With HSE06, we obtain for neutral interstitial At in trigonal RaCoO6At (space group P312, No. 149) (27-atom cell) (remark: doubtful: the moment doesn't fit the electron count, so bands are partly filled on this k-mesh) a calculated widest gap in the density of states around EF of 1.204 eV, a calculated energy of the lowest unoccupied state relative to the highest occupied state of 0.000 eV, a net spin magnetization integrated over the cell of 0.500 μ_B and a maximum local spin moment of 0.181 μ_B.
Calculations on the (11-20) surface of RhCo (space group P-3m1) (7.8 Å film) with PBEsol yield a surface formation energy of 2.64 J m⁻².
Calculations on the (10-11) surface of HfV6Ge6 (space group P6/mmm) (11.7 Å film) with r2SCAN+SOC (remark: doubtful: it includes the strain energy of another functional's geometry) yield a surface formation energy of 1.99 J m⁻².
Calculations on Y8ZnAl2 (space group C2/m) with r2SCAN yield a formation energy per atom of -0.23 eV/atom.
Calculations on the (100) facet of orthorhombic PtGeS (space group Pca2_1, No. 29) (11.7 Å film) with HSE06 yield a calculated minimum vertical band gap of 0.760 eV.
Calculations on the (10-10) facet of hexagonal Mn2Ge (space group P-62m, No. 189) (5.6 Å film) with r2SCAN yield a total magnetic moment per atom of 2.56 μB/atom.
Calculations on tetragonal CuGaSiSe4 (space group I-4, No. 82) with HSE06 yield a calculated widest gap in the density of states around EF of 2.657 eV and a calculated energy of the lowest unoccupied state relative to the highest occupied state of 2.657 eV.
Calculations on the (101) facet of tetragonal Ir2AuSi2 (space group I4/mmm, No. 139) (3.5 Å film) with optB88-vdW yield a calculated band gap of 0.00 eV.
With r2SCAN+D3(BJ), we obtain for Br substituting for S in TaSn3SSe7 (space group P3m1) (1 in 4) a DOS near EF (about ±0.4 eV) of 0.266 states/eV per atom.
Calculations on the (100) facet of orthorhombic CsPO2H2 (space group Pnma, No. 62) (12.7 Å film) with HSE06 yield a slab thickness d between the centres of the outermost atoms of 12.86 Å and a separation of the closest pair of atoms of 1.421 Å.
As measured, CaSnO3 (R-3) has a band gap of 4.4 eV (powder, optical absorption). Calculations on ilmenite-type calcium stannate with HSEsol yield a calculated widest gap in the density of states around EF of 4.921 eV and a calculated energy of the lowest unoccupied state relative to the highest occupied state of 4.921 eV.
Measurements on undoped ZnMoO4 (wolframite, P2/c) find a band gap of 3.22 eV. Calculations on a N atom occupying an O lattice site (site 3 of 5) in monoclinic zinc molybdate (space group C2/m, No. 12) (1 in 16) with DD-PBE0 yield a calculated widest gap in the density of states around EF of 3.812 eV, a calculated energy of the lowest unoccupied state relative to the highest occupied state of 3.812 eV, a net spin magnetization integrated over the cell of 1 μ_B and a maximum local spin moment of 0.702 μ_B.
Calculations on the (100) facet of tetragonal cupric oxide (space group I4/m, No. 87) (3.4 Å film) with PBEsol+DMFT yield a maximum PM-phase persistent d-shell moment of 0.893 μ_B and a maximum equal-time d-shell moment of 0.956 μ_B.
Calculations on a Br atom occupying a Se lattice site (site 1 of 6) in a sheet of WMo4S4Se6 (1 in 12) with r2SCAN (remark: doubtful) yield a substitutional energy of 1.22 eV.
With PBEsol, we obtain for the (11-20) facet of trigonal CdHgSSe (space group P3m1, No. 156) (10.6 Å film) an E_vac − E_VBM of 5.58 eV.
With TM, we obtain for hexagonal SnGe (space group P6_3/mmc, No. 194) a DOS near EF (about ±0.2 eV) of 0.033 states/eV per atom.
Calculations on LaYGa2 (space group P4/mmm) with optB88-vdW yield a DOS near EF (about ±0.2 eV) of 0.529 states/eV per atom and a mean carrier speed at the Fermi energy of 4.045 10⁵ m/s.
Calculations on the (101) facet of tetragonal TaNb9 (space group P4/mmm, No. 123) (12.8 Å film) with r2SCAN yield a workfunction of 3.60 eV.
With LDA, we obtain for a neutral Rb vacancy (12-fold site) in cubic Rb3CoH6 (space group Fm-3m, No. 225) (40-atom cell) a net spin magnetization integrated over the cell of 1 μ_B and a maximum local spin moment of 0.276 μ_B.
Calculations on the (101) facet of tetragonal Ta5W (space group P4/mmm, No. 123) (12.4 Å film) with vdW-DF3-opt1 yield a DOS near EF (about ±0.2 eV) of 1.128 states/eV per atom.
Calculations on the (100) surface of LaFe2PN (space group Cmcm) (3.7 Å film) with r2SCAN+rVV10 yield a surface formation energy of 1.88 J m⁻².
Experimentally, undoped ZnSnO3 (R-3) has an optical gap of 3.7 eV (at an unstated temperature, by optical absorption). Calculations on a Re atom occupying a Zn lattice site in ilmenite-type zinc metastannate (space group R-3, No. 148) (1 in 8) with HSE06 yield a calculated widest gap in the density of states around EF of 1.756 eV, a calculated energy of the lowest unoccupied state relative to the highest occupied state of 1.342 eV and a net spin magnetization integrated over the cell of 3 μ_B.
With HSE06, we obtain for cubic CaZnSn (space group F-43m, No. 216) a calculated band gap of 0.00 eV.
Calculations on a neutral Se vacancy in Ni2Se3 (space group R-3c) (30-atom cell, Ni-rich) with PBEsol yield a formation energy of 0.88 eV.